DFT results

[hybrid DFT (HSE06)] Sr3SeTe2 (P-3m1, No. 164): calculated band gap = 2.39 eV
[DFT (r2SCAN)] GaAl3SbAs3 (Pmm2, No. 25): mean electron mass = 0.20 m_e
[hybrid DFT (HSE06)] RbKTl2BrCl3 (Pm, No. 6): calculated band gap = 4.49 eV
[r2SCAN-L] D022 titanium trialuminide: density of states within about 0.2 eV of the Fermi level = 0.432 states/eV per atom, mean Fermi velocity = 4.684 10⁵ m/s
[hybrid DFT (HSE06)] Nb2ReZn (P4/mmm, No. 123): energy of formation = -0.15 eV/atom
[DFT (r2SCAN)] Nb2Ru (P-3m1, No. 164), at 4 GPa: density of states within about 0.2 eV of the Fermi level = 0.431 states/eV per atom
[MN15-L] MgPt5As (P4/mmm, No. 123): density of states within about 0.2 eV of the Fermi level = 0.380 states/eV per atom
[hybrid DFT (HSE06)] Hg4Mg2SeTe5 (Cm, No. 8): mean electron mass = 0.06 m_e
[DFT (r2SCAN)] Ti2S (P63/mmc): density of states within about 0.2 eV of the Fermi level = 0.709 states/eV per atom, shear modulus (Hill average) = 71.47 GPa, Young's modulus (Hill average) = 181.9 GPa, elastic constant C11 = 191.1 GPa, elastic constant C12 = 96.24 GPa, elastic constant C13 = 87.28 GPa
[r2SCAN50] RuTeSe (Pmn21, No. 31): calculated band gap = 3.64 eV
[DFT (PBEsol)] carbon dioxide (C2, No. 5), -1% (001) biaxial strain: static permittivity = 5.5; vs experiment: unstrained CO2 (Pa-3): static permittivity = 2.12 (polycrystal, 96% dense, time-domain reflectometry)
[DFT (r2SCAN)] Ga2AlAsTe3 (Cm): lattice constant a = 13.77 Å, lattice constant b = 4.127 Å, lattice constant c = 7.219 Å, density = 5.116 g/cm³, mean distance to the nearest neighbour = 2.542 Å, β of the conventional cell = 98.88 °
[DFT (PBEsol)] Cs2TiI2Br4 (I4/mmm, No. 139): bulk modulus = 11 GPa
[PET-OMat-S (machine-learned potential)] ScAgAlSn (Pmmm), on the lattice of ScAgGaSn (remark: without LO-TO splitting): top optical phonon = 255 cm-1
[DFT (r2SCAN)] W3Cu (Immm, No. 71): density of states within about 0.2 eV of the Fermi level = 0.647 states/eV per atom, mean Fermi velocity = 4.045 10⁵ m/s, Drude plasma energy (mean over directions) = 4.871 eV, resistivity times mean free path, ρλ (mean over directions) = 10.46 10⁻¹⁶ Ω m²
[DFT (PBEsol)] Ag2PbBr4 (C2/m, No. 12), -0.75% (010) biaxial strain: mean in-plane stress, positive in tension = -0.136 GPa
[HISS] SnGe2SeTeS (Cm) (remark: doubtful: it relaxed to a cell whose proportions differ from the given one's by over 8%): calculated band gap = 0.52 eV
[DFT (PBEsol)] Y5SbP4 (Immm): density of states within about 0.2 eV of the Fermi level = 0.142 states/eV per atom, shear modulus (Hill average) = 54.06 GPa, Young's modulus (Hill average) = 133.7 GPa, Poisson's ratio (Hill average) = 0.237, longitudinal speed of sound in a polycrystal = 5.642 km/s, transverse speed of sound in a polycrystal = 3.313 km/s
[hybrid DFT (HSE06)] Mg2Sc2Ni (I4/mmm, No. 139), +1% (001) biaxial strain: lowest optical phonon at the zone centre (negative if imaginary) = 105.9 cm⁻¹
[mBEEF] RbAu3Se2 (P-3m1, No. 164): volume = 31.8 Å³/atom; vs experiment: volume = 28.17 Å³/atom (diffraction)
[hybrid DFT (HSE06)] Si2S3O (C2, No. 5), +2% (010) biaxial strain: calculated smallest direct gap = 4.489 eV, energy relative to the unstrained cell = 4.461 meV/atom, mean in-plane stress, positive in tension = 1.662 GPa
[BEEF-vdW] La4Pt2CuAg5 (Fmm2, No. 42): density of states within about 0.4 eV of the Fermi level = 0.737 states/eV per atom
[DFT (r2SCAN)] Mg5Se2Te3 (I-4m2, No. 119), +0.8% uniaxial deformation along [001]: static permittivity = 7.2
[SevenNet-0 (machine-learned potential)] Pb2Cd2S3Te (Pm, No. 6), +3% uniaxial deformation along [010]: volume = 31.9 Å³/atom
[r2SCAN+rVV10] NiAgAl2 (R3m, No. 160): density of states within about 0.2 eV of the Fermi level = 0.409 states/eV per atom, mean Fermi velocity = 5.601 10⁵ m/s
[DFT (PBEsol)] Cs2RbNi3H9 (R-3m, No. 166): volume = 12.5 Å³/atom
[DFT (r2SCAN)] Ga2AlN2As (P3m1): volume = 14.4 Å³/atom
[EAM (force field)] AgCu8 (I4/mmm): shear modulus (Hill average) = 47.67 GPa, Young's modulus (Hill average) = 128.6 GPa, elastic constant C11 = 231.7 GPa, elastic constant C12 = 80.12 GPa, elastic constant C13 = 124.9 GPa, elastic constant C33 = 156.9 GPa
[DFT (r2SCAN)] InGaN2 (P3m1), -2% uniaxial strain along [0001] (remark: without LO-TO splitting): top optical phonon = 673 cm-1
[WC] anti-rutile dititanium nitride: density of states within about 0.4 eV of the Fermi level = 0.519 states/eV per atom
[TM] YZrCu2 (Fm-3m, No. 225): volume = 18.6 Å³/atom
[hybrid DFT (HSE06)] HfRhPtAl (I-4m2, No. 119): energy of formation = -1.22 eV/atom